{"formula": "TlMn2Mo4O17", "sg": "P-3m1", "xc": "PBE+U", "cell volume per atom [Å3/atom]": 15.5}
{"formula": "AlGa2In3N6", "sg": "P3m1", "xc": "GFN1-xTB (tight binding)", "GH [GPa]": 36.56, "Hill-averaged Young's modulus [GPa]": 96.17, "elastic stiffness constant C11 [GPa]": 135.9, "elastic stiffness constant C12 [GPa]": 60.03, "elastic stiffness constant C13 [GPa]": 56.04, "elastic stiffness constant C33 [GPa]": 167.7}
{"formula": "In2GaAlS6", "sg": "P-6m2", "case": "at 1 GPa", "xc": "GLLB-SC", "CBM effective mass [m0]": 0.19}
{"formula": "FeSrGe2O6", "sg": "C2/c", "xc": "PBE+U", "lattice parameter along the a axis [Å]": 10.43, "unit-cell edge length b [Å]": 9.481, "c lattice constant [Å]": 5.582, "lattice angle β of the conventional cell [°]": 104.9}
{"formula": "wurtzite CdTe", "sg": "P63mc", "xc": "r²SCAN+SOC", "frequency of the lowest Γ-point optical mode (negative values denote imaginary frequencies) [1/cm]": 28.22}
{"formula": "Al2Ga6OsEu2", "sg": "P4/mmm", "xc": "PBE+U", "largest on-site spin moment [μ_B]": 6.670}
{"formula": "Co4Y2Ba6O15", "sg": "C2", "xc": "PBE+U", "formation energy per atom [eV/atom]": -2.65}
{"formula": "MoSeTe", "sg": "R3m", "xc": "SevenNet-0+D3(BJ) (machine-learned potential)", "GH [GPa]": 19.00, "Hill-averaged Young's modulus [GPa]": 50.92, "elastic stiffness constant C11 [GPa]": 115.7, "elastic stiffness constant C12 [GPa]": 67.77, "elastic stiffness constant C13 [GPa]": 20.46, "elastic stiffness constant C33 [GPa]": 67.01}
{"formula": "PbCdAs2", "sg": "P-4m2", "case": "at 4 GPa", "xc": "DFT-PBE", "frequency of the lowest Γ-point optical mode (negative values denote imaginary frequencies) [1/cm]": 18.80}
{"formula": "Sn4Te3Se", "sg": "R3m", "xc": "DFT-PBEsol", "elastic stiffness constant C44 [GPa]": 39.53, "isotropic Poisson ratio (VRH)": 0.249, "longitudinal sound velocity vl (polycrystalline) [km/s]": 3.339, "aggregate shear-wave velocity VS [km/s]": 1.931, "Debye temperature ΘD from the average sound velocity [K]": 204.5}
{"formula": "Ni4Pt", "sg": "R-3m", "case": "-2% biaxial strain in the (0001) plane", "xc": "PET-OMat-S (machine-learned potential)", "elastic strain energy [meV per atom]": 14.09, "average in-plane normal stress (+ tensile, − compressive) [GPa]": -9.843}
{"formula": "NbOI2", "sg": "C2", "case": "-2% uniaxial strain along [001]", "xc": "PBE0@PBE", "calculated smallest valence-to-conduction band gap at the same k-point [eV]": 2.482}
{"formula": "ScTiLa2O6", "sg": "P4/mmm", "xc": "DFT-PBE", "DOS within ~0.2 eV of EF [states/eV per atom]": 0.445}
{"formula": "W2S3Se", "sg": "P3m1", "case": "+2.4% biaxial strain in the (0001) plane", "xc": "PBE+D3(BJ)", "frequency of the lowest Γ-point optical mode (negative values denote imaginary frequencies) [1/cm]": 26.93}
{"formula": "L10 FePd", "sg": "P4/mmm", "xc": "BLYP", "magnetic moment [μ_B/atom]": 1.62, "observed": "FePd (alloy, Fm-3m): saturation moment per atom 1.685 μB (magnetic induction)"}
{"formula": "WC-type tantalum nitride", "xc": "r²SCAN+SOC", "DOS within ~0.2 eV of EF [states/eV per atom]": 0.019}
{"formula": "fcc iron", "sg": "Fm-3m", "xc": "DFT-PBE", "remark": "not the ground state", "bulk modulus B0 [GPa]": 214, "observed": "bulk modulus 127 GPa (fcc, zero-pressure term of linear pressure fit, synchrotron X-ray diffraction)"}
{"formula": "NbTiBa2O6", "sg": "P4/mmm", "case": "+2% biaxial strain in the (001) plane", "xc": "DFT-PBE", "lattice parameter along the a axis [Å]": 4.158, "c lattice constant [Å]": 8.046, "theoretical density [g cm⁻³]": 6.106, "mean nearest-neighbour (NN) spacing [Å]": 2.203, "minimum distance from Nb to its nearest neighbors [Å]": 2.013, "distance from Nb to its farthest first-shell neighbor [Å]": 2.079}
{"formula": "PbAg2PBr", "sg": "Cmmm", "case": "on the lattice of K2PbPBr", "xc": "DFT-r2SCAN", "remark": "doubtful", "DOS within ~0.2 eV of EF [states/eV per atom]": 0.412}
{"formula": "TiHf3CN3", "sg": "P4mm", "case": "-2% biaxial strain in the (110) plane", "xc": "DFT-PBE", "cell volume per atom [Å3/atom]": 11.1}
{"formula": "Bi6TeSe5", "sg": "P3m1", "case": "-1% biaxial strain in the (0001) plane", "xc": "PBE+D3(BJ)", "ε⊥ (normal to the (0001) plane) [%]": 1.182}
{"formula": "NbZrPb2O6", "sg": "P4/mmm", "case": "at 5 GPa", "xc": "PBE+SOC", "DOS within ~0.2 eV of EF [states/eV per atom]": 0.379}
{"formula": "NiCu2Al5", "sg": "Pmm2", "case": "on the lattice of NiAg2Al5", "xc": "DFT-PBEsol", "mean nearest-neighbour (NN) spacing [Å]": 2.557, "average distance from the Cu site to its 12 nearest neighbors [Å]": 2.777}
{"formula": "Sr3EuSi8", "sg": "R32", "xc": "SevenNet-0 (machine-learned potential)", "cell volume per atom [Å3/atom]": 23.1}
{"formula": "NiFe7", "sg": "C2/m", "case": "-0.8% uniaxial strain along [100]", "xc": "DFT-PBE", "magnetic moment [μ_B/atom]": 2.22}
{"formula": "AuSc3N", "sg": "Pm-3m", "xc": "DFT (LDA)", "formation energy per atom [eV/atom]": -1.36}
{"formula": "PbMgO2", "case": "two-dimensional structure, -1.5% biaxial strain in its plane", "xc": "rSCAN", "remark": "doubtful", "electron affinity (EA) [eV]": 1.28}
{"formula": "Sc2Lu2Si3", "sg": "P-6m2", "case": "at 8 GPa", "xc": "PW91", "calculated E_gap [eV]": 0.00}
{"formula": "Hf3TiN4", "sg": "C2/m", "xc": "DFT-PBE", "lattice parameter along the a axis [Å]": 10.50, "unit-cell edge length b [Å]": 3.176, "c lattice constant [Å]": 5.506, "theoretical density [g cm⁻³]": 11.75, "mean nearest-neighbour (NN) spacing [Å]": 2.223, "lattice angle β of the conventional cell [°]": 99.98}
{"formula": "ScB5N6", "sg": "R32", "case": "at 0.5 GPa", "xc": "PET-MAD-S 1.6+D3(BJ) (machine-learned potential)", "cell volume per atom [Å3/atom]": 9.5}
{"formula": "AgCo7O8", "sg": "R-3m", "case": "-1.5% uniaxial strain along [0001]", "xc": "CHGNet 0.3.0 (machine-learned potential)", "remark": "doubtful: it relaxed to a cell whose proportions differ from the given one's by over 8%", "cell volume per atom [Å3/atom]": 10.1}
{"formula": "PbGe2SnTe5", "sg": "P3m1", "case": "+2% biaxial strain in the (0001) plane", "xc": "SCAN", "DOS within ~0.2 eV of EF [states/eV per atom]": 0.444}